Simulation summary

La<sub>3</sub>Al in Pm-3m / DFT (PBEsol) (remark: the lattice has imaginary phonons at 295 K in one or more functionals) / lattice constant a 4.886 Å [measured: a = 5.053 Å (single crystal, 100 K, single-crystal X-ray diffraction)]
Pb-doped antipolar orthorhombic Pbca Hf<sub>0.5</sub>Zr<sub>0.5</sub>O<sub>2</sub> with 9.38% Pb on the cation sites and 4.69% charge-compensating O vacancies on the O sites, stress-free, Zr<sub>15</sub>Hf<sub>14</sub>Pb<sub>3</sub>O<sub>61</sub> SQS supercell, one configuration / HSE06 on r2SCAN+rVV10 geometries (remark: not checked against measurements) / energy relative to the polar Pca21 phase -3.5 meV per formula unit
amorphous InGaZnO4 (cooled at 270 K/ps), In atom (neighbours O at 2.05, 2.05, 2.13, 2.33 and 2.34 Å; nearest metal Zn at 2.91 Å; 7.47 Å from the defect) at an O vacancy holding one H (charge 0; as H on metal; the missing O was bonded to 1 In, 1 Ga and 1 Zn; nearest metals Zn at 1.4 Å, Ga at 2.0 Å, In at 3.0 Å, In at 3.2 Å and Ga at 3.3 Å) / r2SCAN meta-GGA (remark: a learned potential made the glass; it may ionize in a larger cell; this form is never the stable one in HSE06) / net s spin on the atom (in its PAW sphere) 0.004 electrons / net p spin on the atom (in its PAW sphere) 0.001 electrons / net d spin on the atom (in its PAW sphere) 0.000 electrons
monoclinic hafnium dioxide in P2<sub>1</sub>/c, Ni in an interstitial position (Ni<sub>i</sub>), charge +3, spin 1/2, about C1 symmetry, nucleus: Hf with 7 O at 2.02 to 2.23 Å and 1 Ni at 2.56 Å, 2.56 Å from the atom with the most spin / HSE06 hybrid DFT / net spin on the atom (in its Voronoi cell) -0.002 electrons / net d spin on the atom (in its PAW sphere) -0.001 electrons
Si(001)-(2×1) with all other surface sites capped by Cl, reaction H* + H* → H2(g) (recombinative desorption) at the two atoms of one dimer (Si-H and Ge-H), A = 2.36 nm² per surface cell / transition-state theory on ωB97M-V//r2SCAN+rVV10 with a CCSD(T) cluster correction (remark: r2SCAN+rVV10 missed its lab check on barriers; a higher saddle may lie on the way; other bonds change too; the surface rearranged as it relaxed) / log10 of the rate constant of crossing the barrier in s⁻¹ (400 °C) -4.8 / log10 of the rate constant of crossing the barrier in s⁻¹ (600 °C) -0.6 / log10 of the rate constant of crossing the barrier in s⁻¹ (800 °C) 2.1 / log10 of the rate constant of crossing the barrier in s⁻¹ (1000 °C) 3.9
nickel monoaluminide in Pm-3m, freestanding 0.43 nm (100) film, 3 atomic layers, Al-terminated on both sides, T = 300 K, transport along [010], projected onto atomic spheres / r2SCAN meta-GGA / share of the ballistic conductance (layer 1 from the top, Al) 14.7 % / share of the ballistic conductance (layer 2 from the top, Ni) 70.5 %
SiClI<sub>2</sub>* dissociation to SiClI* + I* on Si-terminated PtSi(011) (cell axes ordered b < a < c) / rev-vdW-DF2 (remark: not checked against measurements; a bond is so stretched that an adsorbate may be little more than its pieces) / reaction energy (each species adsorbed separately) -0.16 eV
Al in Fm-3m, free-standing 0.69 nm thick (111) film, 3 atomic layers, with 7.3 O atoms/nm² adsorbed in an ordered layer on the top face / r2SCAN meta-GGA / density of states at the Fermi level (per atom of the conductor) 0.370 states/(eV atom)